DFT results

| Compound | Symmetry | System | Method | Cell volume per atom [Å³/atom] | measured |
|---|---|---|---|---|---|
| CdHgSe2 | Cm | +1.5% biaxial strain in the (001) plane | PET-MAD-S 1.6+D3(BJ) (machine-learned potential) | 29 | - |
| Hf₂TiSi₆ | C222 | - | rSCAN | 15 | - |
| Au₂SiSe₃ | Imm2 | - | r2SCAN+SOC | 24 | - |
| Mg2PH | R-3m | - | HSE06 | 14 | - |
| Pd5InSb | P4/mmm | - | HSE06 | 17 | - |
| CdZn2S2Se | Imm2 | - | Stillinger-Weber (force field) | 22 | - |
| K₂CdGeO₄ | I4̄ | - | SevenNet-l3i5 (machine-learned potential) | 18 | - |
| Ge₅Si₂C | P3m1 | -0.75% uniaxial strain along [11-20] | r2SCAN | 19 | - |
| CaPb₂BrCl₅ | Cm | - | r2SCAN+rVV10 | 29 | - |
| VPd₂ | Immm | -2.4% uniaxial strain along [001] | HSE12s | 14 | unstrained VPd2 (Immm): volume 14.18 Å³/atom (diffraction) |
| LaPtBN | P4/nmm | - | MACE-MPA-0 (machine-learned potential) | 15 | - |
| Y4CNS2 | P2/m | - | PBEsol | 18 | - |
| NaGeCl₃ | R3c | +0.75% biaxial strain in the (0001) plane | vdW-DF2 | 28 | - |
| BeZn3S4 | R3m | +1.6% uniaxial strain along [1-100] | r2SCAN | 18 | - |
| La₄AlGa₃ | Cm | -1% biaxial strain in the (001) plane | r2SCAN | 28 | - |
| AuGaS₂ | I4̄2m | - | rVV10 | 24 | - |